DFT results

| Crystal | Symmetry | Case | observed | Theory | Remark | Result |
|---|---|---|---|---|---|---|
| IrZn<sub>15</sub> | P-6m2, No. 187 | - | - | r²SCAN | - | lattice parameter a 5.468 Å; unit-cell parameter c 8.598 Å |
| Ca<sub>3</sub>Ag<sub>2</sub>Zn | C2/m, No. 12 | Cd-for-Ag substitution, 1 in 8 | - | PBEsol | - | lattice parameter a 5.141 Å; unit-cell parameter b 15.45 Å; unit-cell parameter c 3.647 Å; average distance from the dopant site to its 8 nearest neighbors 3.198 Å; per-atom volume change ΔV/V<sub>0</sub> 0.969 % |
| SiSe | C2/m, No. 12 | - | - | r2SCAN+rVV10 | - | lattice parameter a 4.704 Å; unit-cell parameter b 12.56 Å; unit-cell parameter c 3.979 Å; density 3.385 g/cm³; avg. NN distance r<sub>NN</sub> 2.306 Å; average nearest-neighbor distance around Se (CN = 2) 2.306 Å |
| Sc<sub>3</sub>Co<sub>2</sub>Zn | P4/mmm, No. 123 | - | - | r²SCAN | - | lattice parameter a 3.116 Å; unit-cell parameter c 9.974 Å; density 5.456 g/cm³; avg. NN distance r<sub>NN</sub> 2.721 Å; shortest nearest-neighbor distance 2.679 Å |
| Ti<sub>2</sub>Pt<sub>2</sub>S<sub>3</sub>Se<sub>5</sub> | Pm, No. 6 | - | - | r2SCAN+D3(BJ) | - | lattice parameter a 6.187 Å; unit-cell parameter b 3.574 Å; unit-cell parameter c 11.31 Å; lattice parameter β (conventional cell) 90.03 deg |
| In3Ga2Al3P8 | Pm | Tl substituting for In (site 2 of 3), 8.33% Tl | - | HSE06 | - | lattice parameter a 6.895 Å; unit-cell parameter b 3.981 Å; unit-cell parameter c 13.24 Å; average distance from the dopant site to its 4 nearest neighbors 2.548 Å; per-atom volume change ΔV/V<sub>0</sub> 0.129 % |
| ZrNbW<sub>4</sub> | F-43m, No. 216 | - | - | r²SCAN | - | lattice parameter a 7.554 Å |
| InSn | Pmmn, No. 59 | Zn-for-In substitution, 12.5% Zn | - | PBEsol | doubtful: the k-mesh, or the interpolation on it, may be too coarse | lattice parameter a 3.622 Å; unit-cell parameter b 4.281 Å; unit-cell parameter c 6.577 Å |
| SnS | P2<sub>1</sub>/m, No. 11 | - | SnS (herzenbergite, Pnma): density = 5.22 g/cm³ | rev-vdW-DF2 | - | lattice parameter a 4.087 Å; unit-cell parameter b 4.098 Å; unit-cell parameter c 6.120 Å; density 5.185 g/cm³; avg. NN distance r<sub>NN</sub> 2.601 Å; average nearest-neighbor distance around S (CN = 5) 2.846 Å |
| Ti<sub>2</sub>NbRu<sub>6</sub>Al<sub>3</sub> | P-3m1, No. 164 | Ta-for-Nb substitution, 1 in 4 | - | r²SCAN | - | lattice parameter a 4.304 Å; unit-cell parameter c 10.54 Å; average distance from the dopant site to its 8 nearest neighbors 2.640 Å; per-atom volume change ΔV/V<sub>0</sub> -0.009 % |
| cubic Laves phase YbCo<sub>2</sub> | - | - | a = 7.06 Å (C15 Cu2Mg type) | PBEsol | - | lattice parameter a 7.005 Å |
| Ga<sub>2</sub>Al<sub>2</sub>AsSb<sub>3</sub> | Cm, No. 8 | P-for-Sb substitution (site 4 of 6), 1 in 18 | - | r²SCAN | - | lattice parameter a 7.367 Å; unit-cell parameter b 4.255 Å; unit-cell parameter c 27.88 Å; average distance from the dopant site to its 4 nearest neighbors 2.415 Å; per-atom volume change ΔV/V<sub>0</sub> -1.589 % |
| Cs<sub>2</sub>CdNiF<sub>6</sub> | Fm-3m, No. 225 | - | - | PBEsol | not the ground state | lattice parameter a 8.589 Å |
| ordered Cd<sub>0.25</sub>Zn<sub>0.75</sub>Se | Pmm2, No. 25 | Li-for-Zn substitution (site 2 of 2), 1 in 12 | - | r²SCAN | - | lattice parameter a 4.071 Å; unit-cell parameter b 8.194 Å; unit-cell parameter c 5.782 Å; average distance from the dopant site to its 4 nearest neighbors 2.502 Å; per-atom volume change ΔV/V<sub>0</sub> -0.096 % |
| Cs2Ba3Cu2Sb2S10 | P-1 | - | - | HSE06 | - | lattice parameter a 7.483 Å; unit-cell parameter b 8.979 Å; unit-cell parameter c 9.432 Å |
| MnPd<sub>2</sub>Au | P4/mmm, No. 123 | Mg-for-Mn substitution, 25% Mg | - | PBEsol | - | lattice parameter a 3.962 Å; unit-cell parameter c 3.832 Å; average distance from the dopant site to its 12 nearest neighbors 2.787 Å; per-atom volume change ΔV/V<sub>0</sub> 0.875 % |
| W<sub>2</sub>Cr | - | slab cut parallel to the (101) plane, about 12 Å thick ({310} on the underlying cubic axes) | - | PBEsol | - | lattice parameter a 3.057 Å; unit-cell parameter b 9.650 Å; avg. NN distance r<sub>NN</sub> 2.539 Å; distance between the outermost atomic planes 10.32 Å |
| LiO<sub>2</sub>Cl | P4<sub>2</sub>/ncm, No. 138 | - | a = 4.722, c = 10.298 Å (293 K, diffraction) | HSE06+D3 | - | lattice parameter a 4.694 Å; unit-cell parameter c 10.20 Å; density 2.200 g/cm³; avg. NN distance r<sub>NN</sub> 1.657 Å; mean interlayer spacing ⟨d⟩ 5.098 Å |
| ScPd<sub>2</sub>Sn | P6<sub>3</sub>/mmc, No. 194 | - | - | r²SCAN | - | lattice parameter a 4.477 Å; unit-cell parameter c 8.545 Å; density 8.432 g/cm³; avg. NN distance r<sub>NN</sub> 2.736 Å; shortest nearest-neighbor distance 2.689 Å |
| Cu2SnTe3 | Cm | Cd substituting for Cu, 1 in 10 | - | r²SCAN | - | lattice parameter a 7.555 Å; unit-cell parameter b 13.08 Å; unit-cell parameter c 4.432 Å; average distance from the dopant site to its 4 nearest neighbors 2.830 Å; per-atom volume change ΔV/V<sub>0</sub> 2.900 % |
| AlGeSe | C2/m, No. 12 | - | - | r2SCAN+D3(BJ) | - | lattice parameter a 6.673 Å; unit-cell parameter b 3.858 Å; unit-cell parameter c 11.47 Å; density 4.096 g/cm³; avg. NN distance r<sub>NN</sub> 2.435 Å; average nearest-neighbor distance around Al (CN = 4) 2.461 Å |
| Mg<sub>2</sub>La | P6<sub>3</sub>/mmc, No. 194 | Al-for-Mg substitution (site 1 of 2), 1 in 24 | - | r²SCAN | - | lattice parameter a 6.211 Å; unit-cell parameter c 10.07 Å; average distance from the dopant site to its 6 nearest neighbors 3.073 Å; per-atom volume change ΔV/V<sub>0</sub> -1.129 % |
| GeSi5 | Pmm2 | B substituting for Si (site 1 of 7), 1 in 40 | - | r²SCAN | - | lattice parameter a 3.840 Å; unit-cell parameter b 11.57 Å; unit-cell parameter c 5.445 Å; average distance from the dopant site to its 4 nearest neighbors 2.091 Å; per-atom volume change ΔV/V<sub>0</sub> -1.852 % |
| CaCu<sub>6</sub>Si<sub>2</sub> | P4/mmm, No. 123 | Pb-for-Si substitution, 1 in 8 | - | r²SCAN | - | lattice parameter a 4.101 Å; unit-cell parameter c 7.768 Å; average distance from the dopant site to its 6 nearest neighbors 2.625 Å; per-atom volume change ΔV/V<sub>0</sub> 3.239 % |
| L12 TaRh<sub>3</sub> | - | Mg-for-Ta substitution, 1 in 8 | - | r²SCAN | - | lattice parameter a 3.862 Å; average distance from the dopant site to its 12 nearest neighbors 2.756 Å; per-atom volume change ΔV/V<sub>0</sub> -0.104 % |
| WRu<sub>12</sub> | Im-3, No. 204 | - | - | r²SCAN | - | lattice parameter a 7.174 Å; density 12.56 g/cm³; avg. NN distance r<sub>NN</sub> 2.591 Å; shortest nearest-neighbor distance 2.586 Å |
| Y3Sc3In2N8 | P2/m | - | - | r²SCAN | - | lattice parameter a 5.745 Å; unit-cell parameter b 3.328 Å; unit-cell parameter c 10.96 Å |
| Sc<sub>2</sub>BiTe | C2/m, No. 12 | - | - | r²SCAN | - | lattice parameter a 7.290 Å; unit-cell parameter b 4.209 Å; unit-cell parameter c 7.286 Å; density 6.719 g/cm³; avg. NN distance r<sub>NN</sub> 2.970 Å; average nearest-neighbor distance around Te (CN = 6) 2.986 Å |
| Y3Pt8Cu | Cm | - | - | PBEsol | - | lattice parameter a 9.212 Å; unit-cell parameter b 5.318 Å; unit-cell parameter c 9.218 Å |
| Pd9Ni2Te | P4/mmm | Pt substituting for Pd (site 2 of 4), 1 in 18 | - | r²SCAN | doubtful: the cells may be in different spin or electronic states, so their differences needn't come from the stated change | lattice parameter a 3.920 Å; unit-cell parameter c 11.71 Å; average distance from the dopant site to its 12 nearest neighbors 2.717 Å; per-atom volume change ΔV/V<sub>0</sub> 0.639 % |
| Y<sub>4</sub>RuIr | C2/c, No. 15 | - | - | r²SCAN | - | lattice parameter a 8.973 Å; unit-cell parameter b 12.96 Å; unit-cell parameter c 6.347 Å |
| Ag<sub>2</sub>SnSe<sub>3</sub> | Cm, No. 8 | vanadium-for-Sn substitution, 1 in 6 | - | r²SCAN | - | lattice parameter a 7.416 Å; unit-cell parameter b 12.70 Å; unit-cell parameter c 6.991 Å; average distance from the dopant site to its 4 nearest neighbors 2.373 Å; per-atom volume change ΔV/V<sub>0</sub> -1.851 % |